Relaxed structures from a DFT study of Ga on W's site in WO3 (P21/c)

They can include metastable forms and reference structures, such as a clean host or a free molecule. Learned potentials proposed many of the starting structures, and made any amorphous part.

A periodic cell (GaO48W15, charge +3), relaxed in DD-RSH-CAM with forces of up to 0.44 eV/Å left:
64
Lattice="0 -10.3897 0 10.5708 0 0.0118 5.0934 -5.1948 7.7434" pbc="T T T"
O 3.85 -1.384 0.133
O 6.585 -3.372 0.237
Ga 11.23 -8.894 1.201
O 10.717 -10.509 1.596
W 6.418 -9.138 1.625
O 7.806 -5.323 1.614
W 1.151 -4.023 1.621
O 5.209 -10.448 1.741
O 5.166 -4.936 1.705
O 7.931 -10.456 1.822
O 2.43 -5.652 1.765
O 10.36 -5.225 1.814
O 5.147 -7.801 1.866
O 2.799 -2.962 1.904
O 10.677 -2.627 1.931
O 7.864 -7.866 2.003
W 9.33 -11.53 2.111
W 4.087 -6.248 2.063
W 4.039 -1.652 2.076
O 2.549 -8.785 2.215
W 6.867 -3.934 2.162
O 10.536 -7.753 2.338
W 9.144 -6.622 2.273
O 8.128 -2.72 2.254
O 5.454 -2.555 2.506
O 3.451 -11.336 3.523
O 2.457 -8.881 3.466
O 9.462 -11.377 3.82
O 6.475 -9.222 3.758
O 4.033 -6.308 3.79
O 11.787 -4.173 3.769
O 11.915 -9.301 3.865
O 6.657 -4.354 3.867
O 8.968 -6.313 3.952
O 5.023 -13 5.329
O 7.767 -12.827 5.344
W 6.446 -9.29 5.483
W 11.751 -4.109 5.491
O 10.383 -13.073 5.646
O 12.961 -12.924 5.62
W 6.458 -13.964 5.676
O 5.138 -10.519 5.693
O 5.095 -7.868 5.667
O 12.981 -7.716 5.718
O 7.877 -10.338 5.753
O 10.32 -7.857 5.76
O 7.666 -7.719 5.777
O 10.462 -5.32 5.85
O 13.163 -5.164 5.82
W 9.315 -11.673 5.967
W 14.184 -11.69 6.041
O 10.583 -10.395 6.034
W 4.025 -6.474 6.027
O 5.236 -5.17 6.035
O 7.834 -5.049 6.015
O 13.088 -10.277 6.143
W 8.869 -6.448 6.086
W 11.714 -8.818 6.265
O 6.54 -13.671 7.447
O 6.353 -9.174 7.645
O 11.696 -14.225 7.666
O 14.462 -12.051 7.694
O 9.053 -11.866 7.663
O 14.358 -6.694 7.735

A periodic cell (GaO48W15, charge +1, net moment 2 μB), relaxed in HSE06 with forces of up to 0.14 eV/Å left:
64
Lattice="0 -10.3897 0 10.5708 0 0.0118 5.0934 -5.1948 7.7434" pbc="T T T"
O 3.797 -6.811 0.06
O 9.307 -6.788 0.103
O 4.013 -1.573 0.074
O 9.141 -1.571 0.055
O 10.972 -9.575 0.647
O 4.999 -5.038 1.554
W 6.491 -4.082 1.648
O 2.616 -10.439 1.736
O 5.192 -10.259 1.747
W 6.584 -9.067 1.702
O 7.702 -5.387 1.7
W 1.225 -3.895 1.679
O 7.965 -10.452 1.784
O 2.435 -5.26 1.835
O 10.315 -4.933 1.751
O 5.446 -7.595 2.046
O 10.726 -2.213 1.989
O 8.054 -7.918 2.214
W 3.884 -6.558 2.197
O 2.714 -2.612 2.158
O 5.472 -2.482 2.184
W 9.05 -1.503 2.236
W 4.034 -11.774 2.257
Ga 11.907 -9.023 2.254
O 2.809 -7.949 2.262
O 10.725 -7.545 2.319
W 9.268 -6.552 2.268
O 8.022 -2.892 2.309
O 6.476 -9.345 3.831
O 6.389 -4.316 3.772
O 11.695 -4.046 3.822
O 9.216 -11.477 3.924
O 3.971 -6.206 3.894
O 3.974 -11.422 3.955
O 11.596 -9.619 3.956
O 9.127 -6.145 3.955
O 7.594 -12.922 5.534
W 6.465 -9.016 5.544
O 12.907 -7.729 5.502
W 6.409 -3.868 5.463
W 11.748 -3.808 5.547
O 4.928 -13.211 5.61
O 12.93 -12.862 5.622
W 11.699 -9.04 5.64
O 4.927 -8.004 5.644
O 10.233 -7.975 5.644
O 7.638 -7.666 5.609
O 10.223 -13.181 5.713
O 13.141 -5.133 5.915
O 7.862 -10.314 5.953
O 5.263 -5.403 6.031
O 10.565 -5.343 6.045
W 9.096 -11.653 6.109
W 14.428 -11.619 6.141
O 5.302 -10.561 6.068
O 13.169 -10.315 6.073
W 14.394 -6.458 6.083
W 9.111 -6.394 6.118
O 7.845 -5.093 6.057
O 10.524 -10.573 6.197
O 6.356 -14.085 7.676
O 11.786 -14.046 7.73
O 6.445 -8.835 7.709
O 11.746 -8.774 7.713

A periodic cell (GaO48W15, charge +1), relaxed in DD-RSH-CAM with forces of up to 0.14 eV/Å left:
64
Lattice="0 -10.3897 0 10.5708 0 0.0118 5.0934 -5.1948 7.7434" pbc="T T T"
O 3.796 -6.757 0.049
O 9.135 -1.511 0.047
O 9.303 -6.712 0.095
O 4.008 -1.492 0.071
O 0.481 -9.626 0.63
O 5.048 -5.086 1.578
W 6.497 -4.087 1.648
W 6.581 -9.081 1.707
W 1.23 -3.904 1.692
O 2.661 -10.377 1.798
O 8.007 -10.41 1.83
O 5.238 -10.304 1.809
O 7.744 -5.337 1.761
O 10.354 -4.966 1.813
O 2.478 -5.209 1.88
O 5.399 -7.646 2.008
O 10.683 -2.247 1.961
O 2.676 -2.564 2.103
O 5.42 -2.527 2.122
W 4.028 -11.791 2.248
Ga 11.903 -8.996 2.244
O 2.756 -7.883 2.22
O 8.005 -7.872 2.156
W 3.89 -6.559 2.197
W 9.043 -1.496 2.234
O 10.667 -7.592 2.258
W 9.257 -6.559 2.266
O 7.959 -2.827 2.266
O 6.477 -9.27 3.848
O 6.372 -4.253 3.773
O 11.7 -3.979 3.837
O 3.973 -11.506 3.943
O 9.223 -11.529 3.918
O 3.991 -6.259 3.886
O 11.581 -9.545 3.951
O 9.136 -6.229 3.955
O 12.952 -7.777 5.542
W 6.416 -3.864 5.463
O 7.644 -12.976 5.562
W 6.469 -9.016 5.556
W 11.706 -9.038 5.64
W 11.752 -3.809 5.555
O 4.988 -13.164 5.664
O 12.979 -12.924 5.683
O 4.978 -7.952 5.694
O 10.286 -7.934 5.697
O 7.687 -7.727 5.678
O 10.275 -13.138 5.758
O 7.807 -10.373 5.91
O 13.09 -5.188 5.868
O 5.243 -10.514 6.019
O 13.12 -10.371 6.013
O 5.205 -5.346 6.005
O 10.512 -5.3 6.001
O 7.8 -5.154 5.988
W 9.089 -11.652 6.104
W 14.422 -11.616 6.137
W 14.39 -6.45 6.084
W 9.109 -6.392 6.114
O 10.47 -10.53 6.153
O 6.407 -14.146 7.665
O 11.773 -14.125 7.744
O 6.43 -8.904 7.729
O 11.76 -8.844 7.713
